Calculated properties

CuIn₂LiSe₄ [I4̄2m, no. 121]; r2SCAN; volume 25.3 A^3/atom
Ga₄HgP₄Te [R3m, no. 160], -1.2% biaxial strain in the (0001) plane; PBEsol; volume 22.0 A^3/atom
PbSnSeTe [Amm2]; LDA; volume 28.0 A^3/atom
tin [Cmce, no. 64]; CHGNet 0.3.0 (machine-learned potential) (remark: doubtful: it relaxed to a cell whose proportions differ from the given one's by over 8%); volume 28.6 A^3/atom; vs measured: Sn (I41/amd): volume = 27.06 Å³/atom (298 K, diffraction)
AsBa₂O₆Ta [Fm3̄m, no. 225]; r²SCAN+rVV10; volume 14.1 A^3/atom
Ru₅Si [Cmmm, no. 65]; PET-OMat-S (machine-learned potential); volume 13.7 A^3/atom
Ag₃Al₄Au [P4/mmm, no. 123]; PET-OMat-S (machine-learned potential); volume 17.1 A^3/atom
C₄N₆ [Cmce, no. 64]; HSE06+D3(BJ); volume 14.3 A^3/atom; vs measured: volume = 14.21 Å³/atom (150 K, diffraction)
CdLi₂Te₄Th [P2/m, no. 10]; r2SCAN; volume 29.4 A^3/atom
Al₃AsInP₂Sb [Cm, no. 8]; r2SCAN; volume 24.4 A^3/atom
GeC [R-3m], -1% biaxial strain in the (0001) plane; PBEsol+D3(BJ); volume 11.9 A^3/atom
ordered In₀.₅Ga₀.₅S [P2₁/m, no. 11], +2.4% biaxial strain in the (010) plane; r2SCAN; volume 29.6 A^3/atom
AgSe₂Y [P3m1, no. 156]; r2SCAN; volume 26.4 A^3/atom
yttrium niobate [I4₁/amd, no. 141]; LDA; volume 14.0 A^3/atom; vs measured: YNbO4 (C2/c): volume = 12.22 Å³/atom (diffraction)
shirokshinite (F₂KMg₂NaO₁₀Si₄), -1.5% uniaxial strain along [100]; PET-MAD-S 1.6 (machine-learned potential); volume 12.0 A^3/atom; vs measured: unstrained F2KMg2NaO10Si4 (C2/m): volume = 12.02 Å³/atom (diffraction)
Mo₂S₂SeTe [P3m1, no. 156]; optB88-vdW; volume 21.2 A^3/atom
LiCuGa2Se4 [I-4], +1.5% uniaxial strain along [110]; PBEsol; volume 22.2 A^3/atom
MgSSeZn [P4̄m2, no. 115], +1% biaxial strain in the (001) plane; r²SCAN+D4; volume 22.7 A^3/atom
Be₂Hg₄Se₅Te [Cm, no. 8]; r2SCAN; volume 25.5 A^3/atom
C₄NbSi₂Ta [P3m1, no. 156], -4.5% biaxial strain in the (10-10) plane; PBEsol; volume 11.4 A^3/atom
C₃Mo₂Ti₂ [C2/m, no. 12], +2.25% biaxial strain in the (001) plane; r2SCAN; volume 11.7 A^3/atom
Au₂Si [Cmcm, no. 63]; PBEsol; volume 18.8 A^3/atom
Ba2MgReO6 [Fm-3m]; PET-OMat-S (machine-learned potential); volume 13.7 A^3/atom; vs measured: volume = 13.21 Å³/atom (diffraction)
GaPtTi₆ [Pm3̄, no. 200]; PET-MAD-S 1.6 (machine-learned potential); volume 16.0 A^3/atom